DyGe2Rh2 (I4/mmm) | r²SCAN | E_f -0.96 eV/atom
ordered Sr0.8Ca0.2O (R-3m) | r²SCAN | shear modulus G 62 GPa | tensile modulus 154 GPa
CsSe3YZn (Cmcm) | HSE06 | calculated smallest direct gap 3.12 eV; vs measured: band gap = 2.29 eV (orthorhombic, single crystal, (001) face)
LiO4Sc3 (Pm-3m) | r2SCAN+rVV10 | net spin moment 0.00 μB per atom
B2Fe2Ta (Pmc21) | r²SCAN | net spin moment 0.00 μB per atom
Os2Si3 (P-4c2), (001) surface | r2SCAN+rVV10 (remark: the crystal distorts in a learned potential) | semi-local DFT ionization potential (IP) 4.80 eV | electron affinity (semilocal DFT) 3.96 eV
Mg4Al3Ru(HPO4)4(PO4)4·8H2O (P1), (100) slab | r²SCAN (remark: may be polar) | surface energy σ 0.70 J/m2
Co5Fe11 (P4/mmm), (110) slab | r²SCAN | energy of hydrogen adsorption with the regularized-restored SCAN (r²SCAN) functional -0.73 eV | energy of sulfur adsorption with the regularized-restored SCAN (r²SCAN) functional -2.65 eV | difference in adsorption energies (H minus S) at the r²SCAN level 1.91 eV
HgCd2SeS2 (Cmc21) | r2SCAN+rVV10 | E_f -0.58 eV/atom
N2Sn3Sr9 (P-3m1), neutral V_N | r²SCAN | ΔM_tot per vacancy 1.57 μB
Sr2Fe2O5 (Fmmm) | HSE06 | largest atom-resolved magnetic moment 3.92 μB | magnetisation μ0M 0.00 T | E(lowest non-FM order) − E(FM) -170 meV per magnetic atom; vs measured: Sr2Fe2O5 (Pnma): ordered moment = 4.5 μB (for Fe, 77 K)
Cu4Te4Zr (P-43m) | HSE06 | calculated smallest direct gap 2.27 eV | bandgap calculated with spin–orbit coupling (SOC) 1.92 eV
Cu16Ge8Hg7MnS32 (Cm) | r²SCAN | compression modulus 76 GPa
AsBeGeP (Cc) | HSE06 | net spin moment 0.00 μB per atom
Ge2Ir2Sr (I4/mmm), (001) slab | LDA | vacuum work function 2.06 eV
beta-BiF3 | r2SCAN+rVV10 | volume 13.2 Å3/atom; vs measured: BiF3 (Fm-3m): volume = 12.10 Å³/atom (295 K, diffraction)
Br4NaORu (C2/m) | r2SCAN+rVV10 (remark: the magnetic order is undecided) | largest atom-resolved magnetic moment 0.28 μB | magnetisation μ0M 0.00 T | abs((N_↑ − N_↓)/(N_↑ + N_↓)) at EF 0.00 % | E(lowest non-FM order) − E(FM) -2 meV per magnetic atom
C5MgSc8 (C2/m) | r²SCAN | E_f -0.58 eV/atom
Pd6Te (R-3m), (0001) slab | RPBE | E_ads(O) from RPBE 1.78 eV | energy of adsorption of OOH (GGA-RPBE) 3.91 eV | RPBE-calculated ΔE_ads(O) − ΔE_ads(OOH) -2.13 eV
CoSb3C8N8H20F24 (P1) | HSE06 | calculated band gap 2.63 eV
Mg3V2O8 (Cmce) | r²SCAN | high-frequency dielectric constant ε∞ 3.56 | frequency of the lowest Γ-point optical mode 144 cm⁻¹ | top of the phonon spectrum at Γ with the LO–TO correction applied 959 cm⁻¹
orthorhombic S3Sb2, (301) slab | r2SCAN+rVV10 | surface energy σ 0.28 J/m2
Al2SiZr (I4/mmm) | r²SCAN | compression modulus 118 GPa
fluorite CaF2 | DD-RSH-CAM | calculated minimum direct energy gap less the fundamental gap with the dielectric-dependent range-separated hybrid DD-RSH-CAM 0.27 eV
AsGe2Te6 (C2/c), Ge_i | r2SCAN+rVV10 (remark: with the framework broken) | Ge–host binding energy for a single guest atom -0.01 eV
Sr11Sb10 (Immm) | r²SCAN | E_f -1.19 eV/atom
BeCu2SiTe4 (I-42m) | HSE06 | calculated smallest direct gap 1.10 eV | bandgap calculated with spin–orbit coupling (SOC) 0.65 eV | mass density 5.56 g/cc | formation energy with respect to competing phases 19 meV/atom
TlBC4N4 (I41/a) | r²SCAN | mass density 2.98 g/cc | formation energy with respect to competing phases 487 meV/atom | cohesive energy Ec 5.58 eV/atom; vs measured: density = 2.895 g/cm³ (tetragonal, calculated from X-ray cell)
O3SnZr (R-3) | HSE06 | calculated band gap 3.17 eV
FePt5 (Cmmm) | r²SCAN | average energy of a set of vacancies 0.97 eV
AsIrSe (P213) | r²SCAN | volume 17.7 Å3/atom
GaO (Imm2), Ga on O's site | r2SCAN, against HSE06's band edges | donor level below the CBM 0.66 eV | acceptor charge transition level referenced to the VBM 2.15 eV | distance of the deepest charge transition level from the closer band edge 0.66 eV